Simulation summary

Formula  Symmetry  System  Functional  Remark  Result  expt.
As₂HfSb₂Zr₃  P6̄m2  -  HSE06  -  calculated band gap 0.00 eV  -
AgCo₈NiPt₂  P2/m  -  PBEsol  -  magnetic moment 1.25 μB per atom  -
C₂Ca  I4/mmm  (110) plane strained biaxially by -3.6%  PBE0  -  calculated smallest direct gap 4.115 eV  -
CO2  Pa-3  +1.5% uniaxial strain along [110]  PET-OMat-S+D3(BJ) (machine-learned potential)  -  energy relative to the unstrained cell 0.057 meV/atom; uniaxial stress, positive in tension 0.093 GPa  -
B₃MoV  Amm2  ordering with Amm2 symmetry, 39% of pairs unlike  r2SCAN  -  formation energy -0.60 eV per atom  -
Al4SiO8  C2/m  -  rigid-ion Morse (force field)  -  bulk modulus 203 GPa  Al4SiO8 (mullite, Pbam): bulk modulus 167.5 GPa (single crystal, 298 K, derived from single-crystal elastic constants, resonant ultrasound spectroscopy)
scheelite-type AsO₄Sm  -  -  r2SCAN  -  largest spin moment on one atom 4.937 μB  -
C9H7As3  P-1  -  HSE06+D3(BJ)  -  calculated band gap 1.21 eV  -
Al₃AsInSb₃  Pmm2  -  r2SCANh  -  calculated smallest direct gap 1.412 eV  -
CoIrLu₂  P4/mmm  -  LDA  doubtful: the smearing may have much effect on the result  magnetic moment 0.00 μB per atom  -
Co₂Si₃Ti₃  Cmcm  -2.4% uniaxial deformation along [010]  PBEsol  -  density of states within about 0.4 eV of the Fermi level 0.800 states/eV per atom; energy relative to the unstrained cell 5.365 meV/atom; uniaxial stress, positive in tension -5.034 GPa  -
Bi₂O₆W  C2/m  (100) plane strained biaxially by -2%  r2SCAN  -  longest distance from Bi to its first shell of neighbours 2.671 Å; strain normal to the (100) plane 2.201 %  -
As₂GeTe₄  R3̄m  -1% uniaxial deformation along [112̄0]  LDA  doubtful: the gap is so narrow that the bands may be crossed or inverted  calculated smallest direct gap 0.208 eV  -
Ni₄PdPtRu₂  Pmm2  (010) plane strained biaxially by -2%  r2SCAN  -  longest distance from Ni to its first shell of neighbours 2.703 Å; strain normal to the (010) plane 2.425 %  -
ReTe2Cl12  P-1  +1.2% uniaxial strain along [001]  LDA  -  calculated band gap 0.32 eV  -
AgInSeTe  R3m  -2.4% biaxial strain in the (0001) plane  HSE06  doubtful  mean Fermi velocity 3.997 10⁵ m/s  -
Tl2PbZn2S4  C2/m  -  SevenNet-l3i5 (machine-learned potential)  -  shear modulus (Hill average) 9.97 GPa; Young's modulus (Hill average) 26.48 GPa; Poisson's ratio (Hill average) 0.329; longitudinal speed of sound in a polycrystal 2.506 km/s; transverse speed of sound in a polycrystal 1.266 km/s; elastic Debye temperature 142.7 K  -
CoFe₁₄Ga  Cmmm  -  optPBE-vdW  doubtful: it includes the strain energy of another functional's geometry  formation energy 0.00 eV per atom  -
CaInLaLi  P4₂/mmc  -  r2SCAN  -  density of states within about 0.4 eV of the Fermi level 0.683 states/eV per atom; energy relative to the F-43m order 30.36 meV/atom  -
CuPt  C2  (100) plane strained biaxially by -3.6%  r2SCAN+rVV10  -  calculated band gap 0.00 eV  -
Hf₂NiSi₂  C2/m  (001) plane strained biaxially by +1.2%  LDA  -  density of states within about 0.2 eV of the Fermi level 0.525 states/eV per atom  -
Cu₂LuO₄  I4₁/a  -1% uniaxial deformation along [001]  r2SCAN  -  lattice constant a 5.595 Å; lattice constant c 9.414 Å; density 8.251 g/cm³; mean distance to the nearest neighbour 1.940 Å; shortest distance from O to its first shell of neighbours 1.875 Å; longest distance from O to its first shell of neighbours 1.888 Å  -
BiEu₂Sb₂  Immm  -1% uniaxial deformation along [010]  PBEsol  -  longest distance from Bi to its first shell of neighbours 3.301 Å; mean transverse strain 0.228 %  -
Ge₆SSe₃Te₂  P3m1  -  PET-OMAD-S (machine-learned potential)  -  formation energy -0.19 eV per atom  -
K2NiF4-type Ca₂O₄Si  -  -  HSE06  -  electron effective mass 0.60 electron masses  -
cubic CaO₃Ru  Pm3̄m  -  HSE06  -  volume 11.6 Å³ per atom  CaO3Ru (Pnma): volume 11.29 Å³/atom (diffraction)
N₂NaV  Fd3̄m  -  HSE06  -  calculated smallest direct gap 1.322 eV; shear modulus (Hill average) 21.92 GPa; Young's modulus (Hill average) 61.96 GPa; elastic constant C11 135.5 GPa; elastic constant C12 111.3 GPa; elastic constant C44 32.62 GPa  -
BrGdS  P4/nmm  -  PBEsol  -  density 6.514 g/cm³; mean distance to the nearest neighbour 2.778 Å; lattice constant a 4.298 Å; lattice constant c 7.430 Å; mean distance from the Br site to its 8 nearest neighbours 3.012 Å  BrGdS (monoclinic, P21/c): density 5.62 g/cm³ (X-ray density)
Ba₇Li₂O₄₀P₁₂Sn₂  P1̄  -  PBEsol  -  electron effective mass 2.27 electron masses  -
tetragonal CHN  I4mm  at 1 GPa  optB86b-vdW  doubtful  hole mass (harmonic mean over directions) 2.389 m_e  -
Ba2TeSe  P4/mmm  -  PBEsol  -  electron effective mass 0.25 electron masses  -
Na2IrF6  P-31m  at 7.5 GPa  HSE06  -  volume 12.0 Å³ per atom  -